First-principles data

C5H4N2O2 (P2_1/m), -2% strain applied along the [010] axis
functional: r²SCAN+D3(BJ)
volume per atom: 9.3 Å3/atom
lab value: unstrained C5H4N2O2 (P21/m): volume 10.17 Å³/atom (293 K, diffraction)